First-principles data

| Crystal | Symmetry | System | Method | Remark | Result | measured |
|---|---|---|---|---|---|---|
| Al4Co5W (101) surface | P4/mmm | thickness t = 10.9 Å | DFT (r2SCAN) | - | work function 3.90 eV | - |
| FeSrO2Cl | C2/m | neutral interstitial H atom, 30-atom cell, chemical potentials of the pure elements | DFT-PBEsol | not the ground state | formation energy -0.08 eV | - |
| LaAcS4 | - | (010) film, around 8 Å in thickness, indices relative to the ordered structure's axes | SOGGA | - | theoretical smallest direct gap 1.599 eV | - |
| NiCrP (010) surface | Pnma | thickness t = 7.0 Å | PET-OMat-S (machine-learned potential) | not the ground state | surface energy 1.82 J/m² | - |
| chalcopyrite CdGeAs2 | - | Lu replacing Cd, 1 of 8 replaced | hybrid DFT (HSE06) | doubtful: it includes the strain energy of another functional's geometry | substitution energy -0.48 eV | - |
| BiZnSrF | P4/nmm | Te replacing Bi, 1 of 8 replaced | DFT (r2SCAN) | doubtful | substitution energy -0.58 eV | - |
| NbSc19Ge12 | P312 | - | BEEF-vdW | doubtful: the average over energy may be far from the value at the Fermi level itself, and can even change the other way | density of states within about 0.4 eV of the Fermi level 0.719 states/eV per atom | - |
| AlCoRuHf | Imm2 | - | DFT (r2SCAN) | - | volume 14.3 Å³ per atom | - |
| Zr2Y3N4 | P-3m1 | neutral vacant N site (site 2 of 2), simulation box of 36 atoms | HISS | - | density of states within about 0.4 eV of the Fermi level 0.307 states/eV per atom | - |
| AgBC4N4 | P-43m | Te replacing Ag, 1 of 4 replaced | DFT (r2SCAN) | - | net spin moment of the cell 1 μB; largest spin moment on one atom 0.300 μB | - |
| Yb7Au3 | P63mc | - | DFT (r2SCAN) | - | lattice constant a 10.14 Å; lattice constant c 6.382 Å | a = 10.372, c = 6.514 Å (diffraction) |
| GaRuU | P-62m | - | DFT (LDA) | - | magnetic moment 0.42 μB per atom | - |